Calculated properties

GaAlO3 [R32], -2.4% biaxial strain in the (11-20) plane
functional: GGA-PBEsol
unit-cell parameter c: 25.89 Å
ρ: 5.421 g/cm^3
average nearest-neighbour interatomic distance: 1.861 Å
minimum first-shell distance around Ga: 1.872 Å
d_max from Ga to its first coordination shell: 2.084 Å
out-of-plane strain normal to (11-20): 1.718 %

columbite TiO2, uniaxial strain ε = -0.8% along [001]
functional: WC
computed band gap: 2.67 eV
measured: TiO2 (Pbcn): optical gap 3.18 eV (nanostructure, roughly, taken as an indirect gap, at an unstated temperature, by EELS and diffuse reflectance, on a nanocrystalline powder)